First-principles data

Compound & Symmetry & Case & Functional & Lattice constant a [Å] & Lattice constant b [Å] & Lattice constant c [Å] & Density [g/cm³] & Mean distance to the nearest neighbour [Å] & Shortest distance from C to its first shell of neighbours [Å] & measured \\
\hline
C8H12N4 & P-1, #2 & +1.2% [001] uniaxial strain & HSE06+D3 & 5.304 & 6.077 & 7.584 & 1.196 & 1.143 & 1.088 & C8H12N4 (P-1): a = 5.422, b = 6.157, c = 7.628 Å (183 K, X-ray diffraction, on the paper's own axes) \\